DFT results

hexagonal FeSe in P63/mmc by GGA-PBE → density of states within about 0.2 eV of the Fermi energy 1.097 states/eV per atom, spin polarization near the Fermi level -42.56 %, maximum site-projected spin moment 2.354 Bohr magnetons, Drude plasma energy ħω_p averaged over directions 5.366 eV, in-plane Drude plasma frequency 4.844 eV, Drude plasma energy ħω_p along the c axis 6.282 eV [observed: FeSe (P4/nmm): plasma energy = 1.36 eV (film, in the basal plane, 300 K, infrared conductivity), plasma energy = 1.36 eV (roughly, in the basal plane, from two Drude terms together, at 8 and 300 K, by infrared and optical reflectance, on a film)]
HfZrO4 in R-3m by GGA-PBE → cell volume per atom 11.0 Å^3/atom
WMoTe4 in P-6m2 by PBE+D3(BJ) → lattice parameter along the a axis 3.497 angstrom, c 13.71 angstrom, D_calc 9.035 g/cm³, ⟨d_NN⟩ 2.720 angstrom
GeSb2Se2Te2, 2D sheet by HSE06@PBE (remark: doubtful: the step to a band edge, which was taken from another method's bands, may not hold here) → computed lowest direct bandgap 1.079 eV